First-principles data

formula, symmetry, system, functional, remark, result, measured
Y6Ti21C26, Fm-3m, -, r2SCAN, -, elastic shear modulus 138 GPa; Young's modulus 339 GPa, -
hexagonal AlZn5, P63/mmc, -, r²SCAN+rVV10, -, ΔHf 0.03 eV/atom, -
4H-GaAs, P63mc, interstitial H, "the study of a defect (r²SCAN, against HSE06's band edges)", -, defect formation energy at mid-gap under the most favorable growth conditions 2.17 eV, -
In4Se3S3, I41md, -, r²SCAN+rVV10, -, V/N 25.9 Å3/atom, -
tetragonal Sc4O5(001), I4/m, -, r2SCAN, -, surface energy γ 1.10 J/m², -
rhombohedral BaPbF6 (barium hexafluoroplumbate), R-3m, -, r2SCAN, -, elastic shear modulus 22 GPa; Young's modulus 57 GPa, -
β-Ta, P42/mnm, -, r2SCAN, -, V/N 18.4 Å3/atom, Ta (P-421m): volume = 18.34 Å³/atom (diffraction)
monoclinic Nd5NSe4, C2/m, -, r2SCAN, -, volumetric mass density 7.05 g cm⁻³; decomposition energy ΔEd (compound minus competing phases) 14 meV/atom; total density of states (TDOS) at EF 0.21 per eV per atom, -
monoclinic SnMgCuLiS4(010), Pc, -, r2SCAN, -, surface energy γ 0.44 J/m², -
trigonal AlGa2Ni2(02-21), P-3m1, no spin, PBEsol, -, surface energy γ 1.76 J/m², -
hexagonal Pb3Zr4C2(0001), P63/mmc, -, r2SCAN, "on (0001), next to Pb", r2SCAN H2O* dissociation barrier 1.72 eV; r²SCAN barrier height Eb for dissociative chemisorption of gaseous H2O 1.62 eV; dissociative chemisorption energy of H2O with fragments on neighbouring sites at the r²SCAN level 1.28 eV; DFT-r2SCAN transition-state energy for bond cleavage in H2O 1.62 eV, -
monoclinic Sn3PtPb2O12, P2/c, -, r²SCAN+rVV10, -, volumetric mass density 8.78 g cm⁻³; decomposition energy ΔEd (compound minus competing phases) 45 meV/atom; energy of cohesion 4.57 eV/atom, -